magnesium zinc sulfide MgZn2S3 (I-4m2) by AM05 → calculated smallest direct gap 2.457 eV
intermetallic MgZr2Pt9 (P4/mmm) by EAM (force field) (remark: without LO-TO splitting) → top optical phonon 348 cm⁻¹
cadmium germanium nitride (R-3m) by r²SCAN → volume 16 Å³ per atom
Sc2InTe (P63/mmc) by PET-OMat-S (machine-learned potential) → energy of formation -0.7 eV per atom
MnBeZn2S4 (I-42m), on the lattice of MgBeZn2S4 by PBEsol → onset of strong absorption (10 per μm) 3.137 eV, reflectance at 589 nm 22.55 %, refractive index at 589 nm 2.808, extinction coefficient at 589 nm 0.040, refractive index at 193 nm 2.548, extinction coefficient at 193 nm 1.773
Sr2Si3O8 (C2/m) by r²SCAN → volume 11 Å³ per atom
In2Ga5P6Sb (R3m) by HSE06 → calculated band gap 0.7 eV
intermetallic Ni7Sn (P-6m2) by SCAN+rVV10 → net moment 0.5 μB per atom
ordered Zr0.5Ti0.5O2 (P2/c), (010) in-plane biaxial strain of -3%, no out-of-plane cell relaxation by PBEsol → hole mass (harmonic mean over directions) 1.515 m_e, energy relative to the unstrained cell 36.68 meV/atom, mean in-plane stress, positive in tension -19.83 GPa
intermetallic FePd6Ni (P4/mmm) by EAM (force field) → elastic constant C44 81.18 GPa, Poisson's ratio (Hill average) 0.367, longitudinal speed of sound in a polycrystal 4.874 km/s, transverse speed of sound in a polycrystal 2.235 km/s, elastic Debye temperature 311.0 K
Cd2HgZnS4 (Pm), +1.5% biaxial strain in the (001) plane by LDA → volume 23 Å³ per atom
Cd2Hg2ZnSe3S2 (Cm), +2% biaxial strain in the (100) plane by SCAN+rVV10 → calculated smallest direct gap 0.281 eV
intermetallic Rb2KCu3Bi2 (R-3m) by vdW-DF3-opt2 → hole mass (harmonic mean over directions) 0.634 m_e
NiGe (C2/m), +1.5% biaxial strain in the (001) plane, other dimensions held by r2SCAN+rVV10 → density of states within about 0.2 eV of the Fermi level 0.381 states/eV per atom, energy relative to the unstrained cell 6.230 meV/atom, mean in-plane stress, positive in tension 4.986 GPa
ordered Mg0.875Zn0.125 (P-6m2), uniaxial [1-100] strain of +0.5% by BEEF-vdW → volume 22 Å³ per atom
ordered LuW0.5Mo0.5 (P4mm) by PBEsol → energy of formation 0.1 eV per atom
Ba4Sn (I4/m) by r²SCAN → bulk modulus 11 GPa
ScPtPdCu (Pmmm) by PET-OMat-S (machine-learned potential) → energy of formation -0.8 eV per atom
intermetallic Zr6CuSn (Pm-3) by HSE06 (remark: doubtful: it includes the strain energy of another functional's geometry) → energy of formation -0.2 eV per atom
intermetallic Ir8Ni3 (C2/m), uniaxial [001] strain of +1.5% by PET-OMat-S (machine-learned potential) → energy relative to the unstrained cell 2.811 meV/atom, uniaxial stress, positive in tension 4.401 GPa
In3SiCP2N (Pm) by MACE-MPA-0 (machine-learned potential) → lowest optical phonon at the zone centre (negative if imaginary) 60.37 cm⁻¹
orthorhombic zinc germanium nitride (Pna21) by r²SCAN → lattice constant a 5.453 Å, lattice constant b 6.434 Å, lattice constant c 5.193 Å, density 6.052 g/cm³, mean distance to the nearest neighbour 1.900 Å, shortest distance from N to its first shell of neighbours 1.855 Å [lab value: a = 5.467, b = 6.446, c = 5.191 Å (powder XRD, on the paper's own axes)]
cesium lead antimonide CsPbSb (P63mc) by optPBE-vdW → mean electron mass 0.35 electron masses
strontium bismuth oxide SrBi2O6 (P-31m), at p = 7.5 GPa by r²SCAN → calculated smallest direct gap 2.106 eV
intermetallic Mg2ScPd9 (R-3m) by SOGGA11 → density of states within about 0.4 eV of the Fermi level 0.645 states/eV per atom
K2Ti4O9 (C2/m), at 8 GPa by DD-r2SCANH → calculated smallest direct gap 6.009 eV [lab value: K2Ti4O9 (C2/m) at ambient pressure: band gap 3.54 eV (optical absorption edge)]
zirconium phosphide Zr3P4 (I-43d) by SCAN → energy of formation -1.2 eV per atom
Hf5ZrC2P2 (Amm2) by r²SCAN → volume 16 Å³ per atom
intermetallic CuZnGa2 (Cmcm) by r²SCAN → energy of formation 0.0 eV per atom
vanadium ruthenium cobalt silicide VRuCoSi3 (Pmm2) by r2SCAN+rVV10 → energy of formation -0.4 eV per atom
Pb3HgSSe3 (Pm) by HSE06 → calculated smallest direct gap 1.811 eV, median energy of the optical transitions 4.242 eV
strontium magnesium tin selenide SrMgSn2Se4 (Cmmm) by r²SCAN → lattice constant a 8.432 Å, lattice constant b 11.90 Å, lattice constant c 4.212 Å, density 5.229 g/cm³, mean distance to the nearest neighbour 2.908 Å, shortest distance from Sn to its first shell of neighbours 2.980 Å